When K6ZnSe4 (No. 186) (ε_biax = +1.5% in the (0001) plane) is calculated with revPBE, the calculated band gap is 1.92 eV.
We ran DFT-PBE on GeSi3O8 (No. 143) and found that its hole mass (harmonic mean over directions) is 1.932 m_e.
When CdHgZnSe3 (No. 156) is calculated with DFT (r2SCAN), the formation energy is -0.58 eV per atom.
When CaMn2P2 (No. 164) is calculated with WC, the magnetic moment is 0.67 μB per atom.
When TiSi4C5 (No. 160) (ε_biax = -2% in the (0001) plane) is calculated with DFT-PBEsol, the hole mass (harmonic mean over directions) is 0.803 m_e, the energy relative to the unstrained cell is 14.55 meV/atom and the mean in-plane stress, positive in tension is -11.12 GPa.
We ran DFT-PBE on HgSiNAs (P3m1) and found that its volume is 19.4 Å³ per atom.
When TaNbO5 (No. 6) ((010)-plane biaxial strain: +2%, cell clamped out of plane) is calculated with DFT-PBE (remark: doubtful), the electron effective mass is 0.79 electron masses.
We ran DFT-PBE on MoCo2Al (No. 225) and found that its magnetic moment is 0.68 μB per atom.
When Ca2TiSnO6 (P4/mmm) (at 12 GPa) is calculated with GLLB-SC, the calculated smallest direct gap is 4.706 eV.
We ran DFT (LDA) on CoAuIn3 (P3m1) and found that its density is 10.67 g/cm³, its mean distance to the nearest neighbour is 2.664 Å, its lattice constant a is 4.448 Å, its lattice constant c is 5.452 Å and its mean distance from the In site to its first shell of neighbours is 2.861 Å.
We ran TPSS on B1 sodium hydride and found that its hole mass (harmonic mean over directions) is 1.534 m_e.
We ran PBE+D3(BJ) on HfZrS4 (No. 164) (ε_[1-100] = -1.6%, uniaxial) and found that its mean transverse strain is 0.281 %.
When GaB5P3As3 (No. 156) (ε_[0001] = +1%, uniaxial) is calculated with DFT-PBEsol, the lattice constant a is 3.342 Å, the lattice constant c is 17.17 Å, the density is 4.415 g/cm³, the mean distance to the nearest neighbour is 2.043 Å, the shortest distance from Ga to its first shell of neighbours is 2.310 Å and the longest distance from Ga to its first shell of neighbours is 2.429 Å.
We ran DFT-PBEsol on Mg3Pb3Zn2S8 (No. 12) (remark: doubtful: the cell isn't fully relaxed) and found that its formation energy is -0.84 eV per atom.
We ran HSE06@PBE on rhombohedral K2Sn2O3 (R-3m) and found that its calculated band gap is 1.89 eV.
We ran HSE06@PBE on a sheet of In2Sb2S3Te2Se (remark: doubtful) and found that its ionization energy is 5.34 eV.
When CsKCo2F8 (No. 129) is calculated with PBE+U, the largest spin moment on one atom is 3.230 μB.
We ran DFT (r2SCAN) on Au2SiP2 (No. 63) (at a pressure of 3 GPa) and found that its density of states within about 0.2 eV of the Fermi level is 0.310 states/eV per atom.
We ran HSE06@PBE on W2MoO9 (Cmmm) (-1.5% biaxial strain in the (001) plane) and found that its calculated smallest direct gap is 2.700 eV.
We ran optB88-vdW on WMo2N3 (No. 12) (ordering with C2/m symmetry, 33% of pairs unlike) and found that its calculated band gap is 0.00 eV.
When Cd5SeTe4 (No. 160) (ε_biax = -3.6% in the (0001) plane) is calculated with DFT-PBEsol, the volume is 31.6 Å³ per atom.
We ran HSE06@PBE on cubic gallium arsenide (at a pressure of 4 GPa) and found that its calculated band gap is 1.36 eV. In the lab, GaAs (cubic, F-43m) at ambient pressure shows a band gap of 1.42 eV (direct).
When MnRuAs (No. 189) (at a pressure of 6 GPa) is calculated with DFT (r2SCAN), the magnetic moment is 1.35 μB per atom. Experimentally, MnRuAs (Fe2P type, P-62m) at ambient pressure has a saturation moment per atom of 1.3 μB.
We ran DFT-PBE on kagome iron germanide (ferromagnetic order) and found that its density of states within about 0.4 eV of the Fermi level is 0.833 states/eV per atom, its spin polarisation near the Fermi level is -47.05 % and its largest spin moment on one atom is 1.445 μB. When FeGe (P6/mmm) is measured, the ordered moment is 1.6 μB (single crystal, for Fe, 4.2 K, single-crystal neutron diffraction).
When rock salt indium monoselenide is calculated with DFT (r2SCAN), the bulk modulus is 58 GPa. As measured, it has a bulk modulus of 51.2 GPa (rock-salt, high-pressure phase, equation of state extrapolated to zero pressure, powder XRD).
When copper indium telluride (No. 156) is calculated with PET-MAD-S 1.6 (machine-learned potential), the elastic constant C44 is 11.76 GPa, the Poisson's ratio (Hill average) is 0.332, the longitudinal speed of sound in a polycrystal is 3.381 km/s, the transverse speed of sound in a polycrystal is 1.697 km/s and the elastic Debye temperature is 181.9 K. Experiment gives CuInTe2 (I-42d) a longitudinal speed of sound of 3.516 km/s (polycrystal, 295 K, ultrasonic pulse-echo) and a transverse speed of sound of 1.853 km/s (polycrystal, 295 K, ultrasonic pulse-echo). Experiment gives CuInTe2 (chalcopyrite, I-42d) a Debye temperature of 195 K. Experiment gives CuInTe2 (I-42d) a Poisson's ratio of 0.313.
When HfZr2GeO8 (Pmm2) is calculated with RPBE (remark: doubtful: it includes the strain energy of another functional's geometry), the formation energy is -2.67 eV per atom.
When zinc blende SiGe (No. 216) is calculated with DFT-PBEsol, the lattice constant a is 5.557 Å, the density is 3.899 g/cm³ and the mean distance to the nearest neighbour is 2.406 Å.
We ran WC on Mg2HfZrO6 (P4/mmm) and found that its volume is 13.4 Å³ per atom.
We ran MACE-MPA-0 (machine-learned potential) on VMoN2 (No. 187) and found that its volume is 9.5 Å³ per atom.
When Cr2CN (P-6m2) (-1.5% uniaxial strain along [0001]) is calculated with DFT-PBE, the lattice constant a is 2.707 Å, the lattice constant c is 10.24 Å, the density is 6.641 g/cm³, the mean distance to the nearest neighbour is 2.017 Å, the shortest distance from C to its first shell of neighbours is 2.023 Å and the longest distance from C to its first shell of neighbours is 2.024 Å.
We ran DFT (r2SCAN) on Pb3HfTi2O9 (No. 65) (at a pressure of 6 GPa) and found that its electron effective mass is 0.76 electron masses.